Simulation summary

Experiment gives AgBr (Fm-3m) at ambient pressure a bulk modulus of 43.81 GPa (195 K). rock-salt AgBr in Fm$\bar{3}$m, #225 (at 2 GPa) was studied in DFT-PBEsol, where its bulk modulus B equals 63 GPa.